DFT-HSE06 predicts that LaAlWO6 (space group P312, no. 149) has a calculated smallest valence-to-conduction band gap at the same k-point of 4.596 eV.
DFT-r2SCAN gives Ta3Pd (space group Cmmm, no. 65) an atomic volume of 17 Å³/atom.
PET-OMat-S (machine-learned potential) gives normal spinel magnesium orthostannate (space group Fd-3m, no. 227) an atomic volume of 12 Å³/atom.
DFT-r2SCAN predicts that PTaO4 (space group Amm2, no. 38) (remark: doubtful) has a hole conductivity effective mass (directional harmonic mean) of 1.710 m0.
DFT-r2SCAN predicts that ScAg2Si2 (space group I4/mmm, no. 139) (remark: without LO-TO splitting) has a top zone-centre optical mode of 532 cm⁻¹.
DFT-PBEsol gives Ru3RhAl4 (space group Pmmm, no. 47) (remark: without LO-TO splitting) a top zone-centre optical mode of 359 cm⁻¹.
PBE0-1/3 predicts that MgPb3SnS5 (space group R3m) (-2.4% uniaxial strain along [0001]) has an atomic volume of 24 Å³/atom.
DFT-PBEsol predicts that Zn2ScGa3O8 (space group R-3m, no. 166) (remark: without LO-TO splitting) has a top zone-centre optical mode of 666 cm⁻¹.
DFT-r2SCAN predicts that W4TaN5 (space group P-6m2) (remark: doubtful) has a room-temperature resistivity of 81 micro-ohm cm.
revPBE0 gives CdZn3SeTe3 (space group R3m) (at 2 GPa) a calculated smallest valence-to-conduction band gap at the same k-point of 2.566 eV.
DFT-HSE06 predicts that MgPb2S3 (space group Immm) has a formation energy from the elements of -0.8 eV atom⁻¹.
MACE-MPA-0 (machine-learned potential) gives ordered LiBa0.5Ca0.5Sb0.75As0.25 (space group Cm, no. 8) a formation energy from the elements of -1.0 eV atom⁻¹.
HSE06+D3(BJ) gives NbZr2S3Te3 (space group Cm) an atomic volume of 23 Å³/atom.
DFT-HSE06 gives TaNb4CN4 (space group P3m1) an average DOS within approximately ±0.2 eV of the Fermi level of 0.217 states/eV per atom.
BLYP+D3(BJ)-ATM gives stannite Cu2ZnSiTe4 (space group I-42m, no. 121) (remark: without LO-TO splitting) a top zone-centre optical mode of 344 cm⁻¹.
vdW-DF3-opt1 gives TiRuAl2 (space group F-43m, no. 216) an effective mass of electrons of 0.41 m0.
PBEsol+DMFT gives Hf2Mn (space group I4/mmm, no. 139) a long-time d-shell moment in the paramagnet (maximum over sites) of 0.532 μB, a largest unscreened (instantaneous) d-shell local moment of 1.872 μB and an effective mass enhancement of 1.257.
r2SCAN0+SOC predicts that ordered HgS0.75Se0.25 (space group P3m1, no. 156) has a calculated Eg of 0.8 eV.
DFT-PBEsol predicts that Sc2ZnSnO6 (space group R3) has an atomic volume of 12 Å³/atom.
r2SCAN+SOC gives Zr4TiZn (space group P4/mmm, no. 123) an atomic volume of 21 Å³/atom.
DFT-PBEsol predicts that D03 Fe3Ga (remark: doubtful) has a calculated density of 8.663 g/cc, a mean nearest-neighbor separation of 2.454 Å, an a-axis length of 5.666 Å and a Fe-site bond length averaged over the 8 nearest neighbours of 2.454 Å. As measured, Fe3Ga (Fm-3m) has a = 5.812 Å.
DFT-PBEsol predicts that Ga6P2AsSb3 (space group P3m1) (+1.2% uniaxial strain along [0001]) has a lowest zone-centre optic mode frequency (negative when imaginary) of 32.52 cm⁻¹.
DFT-r2SCAN predicts that molybdenum mononitride (space group P6_3/mmc, no. 194) (at p = 3 GPa) has an average DOS within approximately ±0.2 eV of the Fermi level of 0.357 states/eV per atom.
PET-OMat-S (machine-learned potential) predicts that Cu2InAlSe4 (space group I-42m) has an incompressibility of 59 GPa.